At the DFT (PBEsol) level, monoclinic Sc3Zr2Co2 (C2/m, no. 12) (under 4 GPa pressure) shows a calculated band gap of 0.00 eV.

According to DFT (r2SCAN), Si-III (+3% strain along [110], no Poisson relaxation) has an average nearest-neighbour interatomic distance of 2.327 Å, a shortest center-to-vertex distance in the Si coordination polyhedron of 2.323 Å and a longest Si–neighbour distance in the first coordination sphere of 2.446 Å.

At the DFT (PBEsol) level, Hg2Zn5O7 (I-4m2) shows a ρ of 7.582 g/cm3, an average nearest-neighbour interatomic distance of 2.027 Å, an a-axis length of 3.271 Å, a unit-cell parameter c of 34.40 Å and a mean bond length between the O site and its 4 nearest neighbours of 2.051 Å.

At the SevenNet-l3i5+D3(BJ) (machine-learned potential) level, triclinic C16H11ClO (P1, no. 1) shows a heat of formation of -0.10 eV per atom.

At the DFT (r2SCAN) level, tetragonal double perovskite Sr2ZnWO6 shows a V/N of 12.6 Å³/atom. When Sr2ZnWO6 (Fm-3m) is measured, the volume is 12.59 Å³/atom (diffraction).

According to mBEEF, double perovskite Pb2FeMoO6 has a mean density of states in a window of roughly ±0.2 eV centred on EF of 0.197 states/eV per atom, a spin polarization around the Fermi energy of -100 % and a maximum site-projected spin moment of 3.946 μB.

At the DFT (PBEsol) level, trigonal SrTiV2O8 (P-3m1, no. 164) ((11-20)-plane biaxial strain: +3.6%, cell clamped out of plane) shows a strain energy Es of 17.37 meV atom⁻¹ and an average in-plane normal stress (+ tensile, − compressive) of 5.277 GPa.

According to DFT (PBEsol), tetragonal Ir8Ni (I4/mmm, no. 139) (under 5 GPa pressure) has a mean density of states in a window of roughly ±0.2 eV centred on EF of 1.066 states/eV per atom.

According to DFT (PBEsol), triclinic CuMnCl3I (P1, no. 1) has a V/N of 29.4 Å³/atom.

At the B3PW91 level, tetragonal Sr2SiO4 (I4/mmm, no. 139) shows a calculated lowest direct bandgap of 6.554 eV.

At the rev-vdW-DF2 level, hexagonal WSe2 (P-6m2, no. 187) shows an electron effective mass of 0.58 m_e.

At the PBE0 level, orthorhombic CH4N2Se (Pmc21, no. 26) shows a calculated band gap of 4.76 eV.

At the DFT (PBEsol) level, triclinic Cu2CdSnSeTe3 (P1, no. 1) shows a heat of formation of -0.21 eV per atom.

According to DFT (PBEsol), orthorhombic Li2CdGeSe2Te2 (Ama2, no. 40) has a calculated band gap of 0.00 eV.

At the DFT (LDA) level, trigonal Au5In2Sn2 (P-3m1, no. 164) (under 0.5 GPa pressure) (remark: doubtful: it relaxed to a cell whose proportions differ from the given one's by over 8%) shows a calculated band gap of 0.00 eV.

According to MS-B86bl, tetragonal La2Ni3MnPb4 (P-4m2, no. 115) (remark: not the ground state) has a calculated band gap of 0.00 eV.

According to BEEF-vdW, Zr2NbCo2 (Immm) has a heat of formation of -0.23 eV per atom.

At the DFT (LDA) level, rhombohedral Mg4Zn3O7 (R-3m, no. 166) ((0001)-plane biaxial strain: -3%, cell clamped out of plane) shows a harmonic average of the effective mass of holes over crystal directions of 1.134 m_e.

At the rev-vdW-DF2 level, trigonal GeSb4S7 (P-3m1, no. 164) (biaxially strained by +0.75% in the (0001) plane) shows a calculated band gap of 0.29 eV.

At the DFT (r2SCAN) level, tetragonal BaSr2Ca3 (P4/mmm, no. 123) (biaxially strained by +2% in the (100) plane) shows a unit-cell parameter c of 13.84 Å, a ρ of 2.334 g/cm3, an average nearest-neighbour interatomic distance of 4.031 Å, a shortest center-to-vertex distance in the Sr coordination polyhedron of 4.004 Å, a longest Sr–neighbour distance in the first coordination sphere of 4.852 Å and an out-of-plane strain normal to (100) of -3.563 %.

According to PET-OMat-S (machine-learned potential), Fe6CoPd2Ni3 (P4mm) has a lowest Γ-point phonon frequency excluding acoustic modes (imaginary reported as negative) of 52.12 cm⁻¹.

According to hybrid DFT (HSE06), orthorhombic Ag2SnSe3 (Cmc21, no. 36) has a calculated band gap of 0.57 eV. In the lab, Ag2SnSe3 (phase not stated) shows a band gap of 0.81 eV (293 K, photoelectric gap, photoconductivity).

According to DFT (PBEsol), triclinic Ge3PO4F3 (P1, no. 1) (remark: doubtful) has an electron effective mass of 1.29 m_e.

According to hybrid DFT (HSE06), monoclinic BeP2 (P21/c, no. 14) (biaxially strained by -0.5% in the (010) plane) has a calculated band gap of 1.72 eV.